First-principles data

Within DFT-r2SCAN, MoW$_3$O$_8$ in #221 is found to have a formation energy of -1.86 eV per atom.
Within SG4, CdZn$_4$Te$_5$ in #156 (remark: doubtful: it includes the strain energy of another functional's geometry) is found to have a formation energy of -0.33 eV per atom.
AgIr$_2$CuAl$_4$ in #99 was studied in MS-PBEl (remark: doubtful: it includes the strain energy of another functional's geometry), where its formation energy equals -0.58 eV per atom.
Within DFT (LDA), Ag$_3$Al in #139 is found to have a formation energy of -0.11 eV per atom.
PdAl$_4$Si in #141 was studied in SevenNet-0 (machine-learned potential), where its formation energy equals -0.35 eV per atom.
La$_2$PdSi in #38 was studied in r²SCAN+SOC, where its formation energy equals -0.82 eV per atom.
Within PET-MAD-S 1.6 (machine-learned potential), CuInS$_2$ in #156 is found to have a formation energy of -0.58 eV per atom. Experiment gives CuInS2 (I-42d) a formation enthalpy of -221.7 kJ/mol.
SnHg2Cd2S5 in Imm2 was studied in PET-OMAD-S (machine-learned potential), where its formation energy equals -0.34 eV per atom.